DFT results

Crystal, Space group, System, lab value, Theory, Remark, Result
CuAg2SnTe4, I-42m, -, -, MS0, doubtful: it includes the strain energy of another functional's geometry, formation enthalpy -0.13 eV/atom
Bi4O7, "P-1, no. 2", +1% (001) biaxial strain, "unstrained Bi4O7 (P-1): band gap = 1.82 eV (powder, UV-vis diffuse reflectance)", GW (G0W0 from r2SCAN), -, calculated band-gap energy 2.33 eV
IrRu5CrTi, "Amm2, no. 38", at 12 GPa, -, r2SCAN meta-GGA, -, atomic volume 13.1 Å³/atom
BiAl2SbTe4, "P2/m, no. 10", at 3 GPa, -, DFT-LDA, -, calculated band-gap energy 0.00 eV
ZnPd7, "Fm-3m, no. 225", -, -, r2SCAN meta-GGA, -, electron-phonon mass enhancement parameter λ 0.306; electron MFP at 300 K 7.916 nm
Na2LiRhH6, Fm-3m, -, -, DFT (PBEsol), -, atomic volume 9.3 Å³/atom
SnAu2BaTe2Se2, "C2, no. 5", -, -, HSE06 hybrid DFT, doubtful: two programs disagree under PBEsol, b-axis length 8.630 Å
rhombohedral indium(II) selenide, -, "[1-100] axis strained by +3%, remaining dimensions unchanged", -, PET-OMAD-S+D3(BJ) (machine-learned potential), -, energy difference ΔE with respect to the unstrained lattice 4.989 meV per atom; uniaxial tensile stress (negative in compression) 1.914 GPa
Cd6HgSe3Te4, R3m, -, -, r2SCAN meta-GGA, without LO-TO splitting, highest phonon wavenumber at q = 0 (without LO–TO splitting) 189 cm⁻¹
Pt3Cr2, "I4/mmm, no. 139", -, -, PET-OMat-S (machine-learned potential), -, atomic volume 13.9 Å³/atom
lanthanum scandium oxide, "P63/mmc, no. 194", -, LaScO3 (Pnma): volume = 13.31 Å³/atom (diffraction), SevenNet-0 (machine-learned potential), -, atomic volume 15.3 Å³/atom
AlZnNi3Ca, "P2/m, no. 10", "ε_[100] = -1.5%, uniaxial", -, HISS, -, atomic volume 14.7 Å³/atom
AgCu3Cl4, "I-42m, no. 121", +0.8% (001) biaxial strain, -, evGW@r2SCAN, -, calculated band-gap energy 2.22 eV
SrO4Br2, Ccce, -, -, vdW-DF-cx, doubtful: it relaxed to a cell whose proportions differ from the given one's by over 8%; without LO-TO splitting, highest phonon wavenumber at q = 0 (without LO–TO splitting) 677 cm⁻¹
SnPdMg5, "P4/mmm, no. 123", -, -, DFT (PBEsol), -, c33 81.27 GPa; c44 38.06 GPa; Hill-averaged Poisson ratio 0.251; isotropic aggregate V_P 4.990 km s⁻¹; transverse sound velocity v_t of the polycrystalline aggregate 2.876 km s⁻¹; elastic Debye temperature θ_D 344.9 K
MgCaSrPAs, "Cmc21, no. 36", -, -, DD-PBE0, -, calculated lowest direct band-gap energy E_dir 2.097 eV
Zr3Rh6Fe2Co, C2/m, -, -, BEEF-vdW, not the ground state, magnetic moment 0.74 Bohr magnetons per atom
PtMnF6, "R-3, no. 148", "ε_[11-20] = +3%, uniaxial", unstrained PtMnF6 (R-3): volume = 13.30 Å³/atom (diffraction), r2SCAN meta-GGA, -, atomic volume 13.6 Å³/atom
SnCu2BeSe3S, "P1, no. 1", -, -, HSE06 hybrid DFT, -, atomic volume 20.9 Å³/atom
Cd3HgMg2S3Te3, "P31m, no. 157", -, -, DFT-LDA, -, atomic volume 27.7 Å³/atom
Ga3SeS, "P2/m, no. 10", -, -, SevenNet-0 (machine-learned potential), doubtful: it relaxed to a cell whose proportions differ from the given one's by over 8%; without LO-TO splitting, highest phonon wavenumber at q = 0 (without LO–TO splitting) 249 cm⁻¹
HgCaO2, "R-3m, no. 166", "ε_[11-20] = +1.5%, uniaxial", -, DD-r2SCANH, -, calculated band-gap energy 4.79 eV
Al2TeS4, "C2/m, no. 12", -, -, r2SCAN+D3(BJ), -, lowest optical phonon frequency at Γ (imaginary shown as negative) 51.57 cm⁻¹
Cu3Ta, "Pm-3m, no. 221", -, -, SevenNet-0 (machine-learned potential), -, isotropic aggregate V_P 4.541 km s⁻¹; transverse sound velocity v_t of the polycrystalline aggregate 2.056 km s⁻¹; elastic Debye temperature θ_D 292.9 K